At the MACE-MPA-0 (machine-learned potential) level, SrCu2Cd [R-3m, rhombohedral] shows a lowest ω_opt(Γ) (< 0 if imaginary) of 55.87 cm^-1.
According to r2SCAN meta-GGA, Mg2Zn3SSe4 [R3m] (+1.6% biaxial strain in the (10-10) plane, other dimensions held) has a lowest ω_opt(Γ) (< 0 if imaginary) of 38.23 cm^-1.
At the GGA-PBEsol level, ordered Hg0.5Zn0.5Se0.5S0.5 [Cc, monoclinic] (under uniaxial strain of -1.2% in the [010] direction) shows a lowest ω_opt(Γ) (< 0 if imaginary) of 32.75 cm^-1.
At the MACE-MPA-0 (machine-learned potential) level, Ba2AuAl2 [R-3m, rhombohedral] shows a lowest ω_opt(Γ) (< 0 if imaginary) of 30.82 cm^-1.
According to PET-OMAD-S (machine-learned potential), ordered Sn0.5Si0.5As [I-42d, tetragonal] has a lowest ω_opt(Γ) (< 0 if imaginary) of 34.21 cm^-1.
At the GGA-PBEsol level, CsAlSbH [R3m, rhombohedral] shows a lowest ω_opt(Γ) (< 0 if imaginary) of 64.11 cm^-1, an orientationally averaged electronic relative permittivity εr,∞ of 7.210 and a mean long-wavelength refractive index of 2.685.
According to r2SCAN meta-GGA, η-AuSn4 [Ccce, orthorhombic] has a lowest ω_opt(Γ) (< 0 if imaginary) of 32.15 cm^-1.
At the PET-OMAD-S (machine-learned potential) level, InAsO4 [Cmmm] shows a lowest ω_opt(Γ) (< 0 if imaginary) of 18.27 cm^-1.
At the LC-ωPBE level, KLaGe2O6 [Imm2] (remark: doubtful) shows a lowest ω_opt(Γ) (< 0 if imaginary) of 80.35 cm^-1.
According to rVV10, IrSF [P3m1, trigonal] (at p = 4 GPa) has a lowest ω_opt(Γ) (< 0 if imaginary) of 243.0 cm^-1.
According to HSE06 hybrid DFT, Ag2ZnSiO4 [Pc] (-1.5% biaxial strain in the (001) plane) has a lowest ω_opt(Γ) (< 0 if imaginary) of 46.39 cm^-1.
According to GFN1-xTB (tight binding), AgIr7 [P4/mmm] (-1.5% biaxial strain in the (110) plane) has a lowest ω_opt(Γ) (< 0 if imaginary) of 30.26 cm^-1.
At the SevenNet-0 (machine-learned potential) level, Pb2AlTaO6 [Fm-3m] shows a lowest ω_opt(Γ) (< 0 if imaginary) of -38.17 cm^-1.
According to r2SCAN meta-GGA, RhPt [I4_1/amd, tetragonal] has a lowest ω_opt(Γ) (< 0 if imaginary) of 119.7 cm^-1.
According to GGA-PBEsol, K2Ca2BiAs [P4mm] has a lowest ω_opt(Γ) (< 0 if imaginary) of 43.78 cm^-1.
At the GGA-PBEsol level, kotulskite (palladium monotelluride) [P6_3/mmc, hexagonal] (under biaxial strain of +1.2% in the (10-10) plane) shows a lowest ω_opt(Γ) (< 0 if imaginary) of 74.90 cm^-1, a λep of 0.697 and an electronic mean free path ℓ at 300 K of 4.973 nm. Measurements on unstrained PdTe (P63/mmc) find an electron–phonon coupling constant of 0.7 (polycrystal, by McMillan's formula, McMillan formula from Tc and a Debye temperature of 200 K).
According to r2SCAN meta-GGA, TiAgB [Cmcm] (-2.4% biaxial strain in the (100) plane) has a lowest ω_opt(Γ) (< 0 if imaginary) of 151.1 cm^-1.
According to SevenNet-l3i5 (machine-learned potential), SrZrO2Te [P4mm, tetragonal] has a lowest ω_opt(Γ) (< 0 if imaginary) of 72.49 cm^-1.
According to DFT-LDA, Ga3BP4 [P-4m2] (+0.75% biaxial strain in the (001) plane) has a lowest ω_opt(Γ) (< 0 if imaginary) of 85.23 cm^-1.
According to r2SCAN meta-GGA, Cs4AuLiAs2 [C2/m, monoclinic] has a lowest ω_opt(Γ) (< 0 if imaginary) of 36.34 cm^-1, an orientationally averaged electronic relative permittivity εr,∞ of 6.066 and a mean long-wavelength refractive index of 2.463.
At the GGA-PBEsol level, sodium yttrium sulfide [R3m, rhombohedral] shows a lowest ω_opt(Γ) (< 0 if imaginary) of 105.1 cm^-1, an average lattice thermal conductivity at 300 K of 4.225 W/m·K, a lattice thermal conductivity perpendicular to the c axis at 300 K of 5.385 W/m·K, a lattice thermal conductivity κL along c at 300 K of 1.905 W/m·K and an orientation-averaged phonon thermal conductivity at 300 K for isotopically pure material of 4.235 W/m·K.
At the Stillinger-Weber (force field) level, Hg6S5Te [P3m1, trigonal] shows a lowest ω_opt(Γ) (< 0 if imaginary) of 23.63 cm^-1.
According to GGA-PBEsol, Cd3Hg3S2Se4 [P-3m1, trigonal] (at the lattice parameters of Cd3Sn3S2Se4) has a lowest ω_opt(Γ) (< 0 if imaginary) of -85.04 cm^-1.
At the PET-MAD-S 1.6 (machine-learned potential) level, CsRbSeF6 [P3m1, trigonal] shows a lowest ω_opt(Γ) (< 0 if imaginary) of 69.49 cm^-1.
At the PET-OMat-S (machine-learned potential) level, BeCd2Zn3Te6 [P3m1, trigonal] shows a lowest ω_opt(Γ) (< 0 if imaginary) of 21.29 cm^-1.
According to PET-OMAD-S+D3(BJ) (machine-learned potential), InSbSSe2 [P3m1] has a lowest ω_opt(Γ) (< 0 if imaginary) of 47.97 cm^-1.
According to PET-OMat-S (machine-learned potential), Mn2RhB2 [Cmmm, orthorhombic] has a lowest ω_opt(Γ) (< 0 if imaginary) of 156.9 cm^-1.
At the SevenNet-0 (machine-learned potential) level, PdPt2Bi2 [R-3m, rhombohedral] (under biaxial strain of +2% in the (0001) plane) shows a lowest ω_opt(Γ) (< 0 if imaginary) of 52.74 cm^-1.
According to HSEsol, LaZn2P2 [I4/mmm, tetragonal] has a lowest ω_opt(Γ) (< 0 if imaginary) of 90.96 cm^-1.
According to HSE12, epsilon-titanium monoxide has a lowest ω_opt(Γ) (< 0 if imaginary) of 262.9 cm^-1.
At the GGA-PBEsol level, Ag3Si2 [R-3m, rhombohedral] shows a lowest ω_opt(Γ) (< 0 if imaginary) of 53.64 cm^-1.
According to r2SCAN meta-GGA, digallium pentatelluride [I4/m, tetragonal] (under biaxial strain of -1.2% in the (001) plane) has a lowest ω_opt(Γ) (< 0 if imaginary) of 64.34 cm^-1, an average lattice thermal conductivity at 300 K of 3.110 W/m·K, a lattice thermal conductivity perpendicular to the c axis at 300 K of 2.510 W/m·K, a lattice thermal conductivity κL along c at 300 K of 4.308 W/m·K and an orientation-averaged phonon thermal conductivity at 300 K for isotopically pure material of 3.166 W/m·K.